{"compound": "Cd₂PdF₆", "space_group": "Cmce", "method": "HSE06 hybrid DFT", "calculated least direct gap [eV]": 3.55}
{"compound": "LiTlO2", "space_group": "I41/amd", "method": "r2SCAN meta-GGA", "calculated least direct gap [eV]": 1.74}
{"compound": "GaAlS₃", "space_group": "Pnma", "method": "HSE06 hybrid DFT", "calculated least direct gap [eV]": 3.31}
{"compound": "RbLaS₂", "space_group": "R3̄m", "method": "HSE06 hybrid DFT", "calculated least direct gap [eV]": 3.74}
{"compound": "Tl₂CdCl₄", "space_group": "C2/c", "method": "HSE06 hybrid DFT", "calculated least direct gap [eV]": 4.23}
{"compound": "SrCl2", "space_group": "P4/nmm", "lab value": "SrCl2 (Fm-3m): band gap = 7.5 eV (Cl K and L2)", "method": "HSE06 hybrid DFT", "calculated least direct gap [eV]": 5.93}
{"compound": "gallium oxychloride", "space_group": "Pmmn", "method": "r2SCAN+rVV10", "calculated least direct gap [eV]": 4.65}
{"compound": "BeCN₂", "space_group": "Pmc2₁", "method": "r2SCAN+rVV10", "calculated least direct gap [eV]": 2.30}
{"compound": "AgNbTe₂", "space_group": "P6₃mc", "method": "r2SCAN+rVV10", "calculated least direct gap [eV]": 0.87}
{"compound": "potassium bismuth tungstate", "space_group": "C2/c", "method": "r2SCAN meta-GGA", "calculated least direct gap [eV]": 3.19}
{"compound": "AgAuO2", "space_group": "C2/m", "method": "HSE06 hybrid DFT", "calculated least direct gap [eV]": 1.42}
{"compound": "CuKrAt", "space_group": "P4/nmm", "method": "r2SCAN+D4", "calculated least direct gap [eV]": 1.79}
{"compound": "NbOCl₂F", "space_group": "Cmc2₁", "method": "HSE06 hybrid DFT", "calculated least direct gap [eV]": 2.81}
{"compound": "lithium bismuthate", "space_group": "C2/m", "lab value": "LiBiO3 (Pccn): band gap = 1.63 eV", "method": "HSE06 hybrid DFT", "calculated least direct gap [eV]": 2.44}
{"compound": "Cs₂In₃Br₉", "space_group": "P3̄m1", "method": "HSE06 hybrid DFT", "calculated least direct gap [eV]": 2.05}
{"compound": "CaCuAs", "space_group": "P6₃/mmc", "method": "HSE06 hybrid DFT", "calculated least direct gap [eV]": 1.28}
{"compound": "zinc antimonite", "space_group": "P4₂/mbc", "method": "HSE06 hybrid DFT", "calculated least direct gap [eV]": 3.59}
{"compound": "ThCu2P2", "space_group": "P-3m1", "method": "r2SCAN meta-GGA", "calculated least direct gap [eV]": 0.70}
{"compound": "ordered Ga₀.₅Al₀.₅N", "space_group": "R3m", "method": "HSE06+D3", "calculated least direct gap [eV]": 4.21, "density [g/cm³]": 4.87, "energy above competing phases [meV/atom]": 23}
{"compound": "TlLuS₂", "space_group": "P6₃/mmc", "method": "HSE06 hybrid DFT", "calculated least direct gap [eV]": 3.03}
{"compound": "β-vanadyl phosphate", "method": "HSE06 hybrid DFT", "calculated least direct gap [eV]": 3.37}
{"compound": "AgAlO2", "space_group": "Pna21", "method": "HSE06 hybrid DFT", "calculated least direct gap [eV]": 2.64}
{"compound": "CsIn(SeO₃)₂", "space_group": "R3̄m", "method": "HSE06 hybrid DFT", "calculated least direct gap [eV]": 5.32}
{"compound": "NaAgH₂", "space_group": "I4̄2d", "method": "HSE06 hybrid DFT", "calculated least direct gap [eV]": 3.94}
{"compound": "SrLaH5", "space_group": "C2/m", "method": "r2SCAN meta-GGA", "calculated least direct gap [eV]": 2.04}
{"compound": "alpha-lithium gallate", "space_group": "R3̄m", "lab value": "LiGaO2 (Pna21): band gap = 5.2 eV", "method": "HSE06 hybrid DFT", "calculated least direct gap [eV]": 6.08}
{"compound": "Tl₃NbS₄", "space_group": "I4̄3m", "lab value": "optical gap = 2.5 eV (optical transmittance edge)", "method": "HSE06 hybrid DFT", "calculated least direct gap [eV]": 3.13}
{"compound": "Cs₂HgF₄", "space_group": "I4/mmm", "method": "HSE06 hybrid DFT", "calculated least direct gap [eV]": 5.19}
{"compound": "ordered CuGa₀.₅Al₀.₅Se₂", "space_group": "I4̄", "method": "HSE06 hybrid DFT", "calculated least direct gap [eV]": 1.83}
{"compound": "chalcopyrite copper aluminum disulfide", "lab value": "band gap = 3.5 eV (chalcopyrite)", "method": "HSE06 hybrid DFT", "calculated least direct gap [eV]": 3.14}
{"compound": "Cu₂SnF₆", "space_group": "C2/m", "method": "HSE06 hybrid DFT", "calculated least direct gap [eV]": 1.76}
{"compound": "CsYZnTe3", "space_group": "Cmcm", "method": "HSE06 hybrid DFT", "calculated least direct gap [eV]": 2.14}